Simulation summary

Task: estimate the HSE06 ΔSCF result for an In atom (bonded to 6 O at 2.14 to 2.24 Å; 2.8 Å into the amorphous In3GaZn2O8 from the interface) in a stack of amorphous In3GaZn2O8 capped with amorphous Al2O3 (remark: atoms' shifts narrowly missed their lab check; one small model of the interface).
Answer: core-level In 3d binding-energy shift (relative to the mean line inside the amorphous In3GaZn2O8) -0.18 eV

Q: What does ωB97M-V//PBE0-D3(BJ) give for the gas-phase reaction Al(NEt2)3 → Al(NEt2)2 + NEt2 (remark: not checked against measurements)?
A: The bond dissociation enthalpy at 298 K is 396.6 kJ/mol, the Gibbs energy of reaction at 298 K and 1 bar is 334 kJ/mol, the Gibbs energy of reaction at 500 K and 1 bar is 290 kJ/mol and the Gibbs energy of reaction at 700 K and 1 bar is 246 kJ/mol.

Task: estimate the PBE0-D3(BJ)//ωB97X-D3(BJ) result for the gas-phase dissociative ionization e⁻ + OsBr3 → OsBr2 + Br⁺ + 2 e⁻ (remark: not checked against measurements).
Answer: thermochemical threshold energy at 0 K 14.50 eV

Task: estimate the r2SCAN + Boltzmann transport result for Al-terminated CsCl-type NiAl(100) with 7.6 H atoms per nm², deposited at random and annealed (mean of 2 samples, 131 Å² surface cell) (remark: this method missed its lab check on pure metals).
Answer: diffuseness 1 - p of electron scattering (share of drift momentum lost, 0 if specular) 0.460 and added resistivity times thickness per surface of a thick film 5.23 μΩ cm nm

Task: estimate the transition-state theory with Eckart tunneling on CCSD(T)//ωB97X-D3(BJ) result for the gas-phase formation of WH(O)2Cl and SiH3SiH2Cl from WO2Cl2 and Si2H6 via ligand exchange (remark: not checked against measurements; its basis overbinds saddles with such heavy atoms, so the barrier is probably too low).
Answer: log10 of the rate constant in cm³ molecule⁻¹ s⁻¹ (100 °C, high-pressure limit) -29.0, log10 of the rate constant in cm³ molecule⁻¹ s⁻¹ (200 °C, high-pressure limit) -26.0, log10 of the rate constant in cm³ molecule⁻¹ s⁻¹ (300 °C, high-pressure limit) -24.0 and log10 of the rate constant in cm³ molecule⁻¹ s⁻¹ (400 °C, high-pressure limit) -22.5

Q: What does r2SCAN ΔSCF on r2SCAN+rVV10 geometries give for a surface Ir atom (bonded to 9 Ir, and to N of the adsorbate; 1.0 Å below the adsorbate-free surface's top heavy atom) beside intact adsorbed NO on O-covered Ir(111) (0.25 ML, fcc sites, 2×2) (θ = 0.98 nm⁻²)?
A: The core-level Ir 4f7/2 binding energy (from the Fermi level, calibrated to one measured line) is 61.65 eV, the core-level Ir 4f7/2 binding-energy shift (relative to the substrate's own line) is 0.84 eV, the initial-state part of the Ir 4f7/2 shift (relative to the substrate's own line) is 0.61 eV and the final-state (screening) part of the Ir 4f7/2 shift (relative to the substrate's own line) is 0.23 eV.

Task: estimate the PBE0-D3(BJ)//ωB97X-D3(BJ) result for the gas-phase dissociative ionization e⁻ + NiMe2 → NiMe + CH3⁺ + 2 e⁻ (remark: not checked against measurements; a ground state's spin is unsure).
Answer: thermochemical threshold energy at 0 K 11.85 eV

Q: What does RPBE//rev-vdW-DF2 give for the fragmentation of surface-bound SiHN(C(CH3)(NCH3))(CH3) into SiH and N,N'-dimethylacetamidinate (Me-amd) adsorbates on IrSi(011) with silicon termination (lattice constants b < a < c) (Me-amd: N,N'-dimethylacetamidinate) (remark: the saddle has no imaginary mode on a rigid slab)?
A: The activation barrier from the adsorbed reactant is 0.82 eV.

Q: What does ωB97M-V/SMD//B3LYP-D4 give for the aqueous-phase hydrolysis of the Ga-As linkage by H3O⁺ in the Ga(OH)2(H2O)-AsH2 cluster representing GaAs (1 further explicit water, etchant at 1 mol/L, hydrolysis) (remark: this method missed its lab check; the vibrations don't confirm a saddle; includes the metal's uptake of water; the metal may hold too few waters; with so few waters the separated reactants lie too high, so the etchant seems too reactive)?
A: The Gibbs energy of the second transition state relative to the separated reactants (Ga-As breaks, 25 °C) is 4.0 kJ/mol.

Task: estimate the HSE06 on r2SCAN+rVV10 geometries result for bilayer ZrSe2 (antiparallel, AbC AcB stacking) (stacking read from the bottom up, capitals denote anions, perpendicular displacement field D/ε0, positive from bottom to top, ions clamped) (remark: not checked against measurements).
Answer: out-of-plane electronic polarizability per area over ε0 (slope of the potential step against the field) 10.25 Å

Task: estimate the HISS result for an O vacancy holding two H in amorphous In-Ga-Zn oxide (In:Ga:Zn = 5:1:6) (per-site values, averaged) (remark: a learned potential made the glass; not checked against measurements).
Answer: reaction energy per H of filling the vacancy from H2 gas (negative if favourable) (charge 0 when empty and 0 when filled, Fermi level at the conduction band minimum) 0.17 eV and reaction energy per H of filling the vacancy from H2 gas (negative if favourable) (charge +2 when empty and 0 when filled, Fermi level at the conduction band minimum) -0.03 eV

Q: What does r2SCAN+rVV10 give for hexafluoroacetylacetone (enol) adsorbed on a-SiO2 slab with 4.1 surface OH per nm² (1.45 nm² surface unit cell) (remark: one patch of a glass that a learned potential made; the slab has a lower form)?
A: The change in the cell's dipole moment on adsorption (positive if its positive end points outward) is -0.08 e Å, the zero-point correction to the adsorption energy is 0.05 eV and the harmonic entropy of adsorption (250 °C, 1 bar) is -196 J/(mol K).

Task: estimate the r2SCAN meta-GGA result for interstitial vanadium diffusion in monoclinic HfO2 (path: the lowest for long-range travel along one line, charge +2) (remark: not checked against measurements).
Answer: migration barrier 2.64 eV

Task: estimate the HISS result for interstitial H in amorphous InGaZnO4 of low density (5.24 g/cm³) (168-atom sample no. 1) (remark: a learned potential made the glass; not checked against measurements).
Answer: transition level below conduction band (+1/-1, between each charge's most stable site, counting only the hydride at -1) 0.00 eV and transition level below conduction band (+1/-1, between each charge's most stable site) 0.32 eV

Q: What does DD-PBE0 on r2SCAN+rVV10 geometries give for orthorhombic CdSnO3 (Pnma)?
A: The calculated band gap is 2.82 eV.
When it is measured, the optical gap is 3.0 eV (at an unstated temperature).

Task: estimate the r2SCAN+rVV10 result for MgO:Be (rock salt, 4 Be_Mg in 16 f.u.) (0% biaxially strained (111) film, modeled by one quasi-random P1 supercell) (remark: not checked against measurements; for one orientation of the dopants).
Answer: mean bond length of Be 1.593 Å, shortest bond of Be 1.548 Å, effective coordination number of Be 2.9, largest displacement of Be from its ideal site 0.95 Å, mean bond length of Mg 2.079 Å and shortest bond of Mg 1.969 Å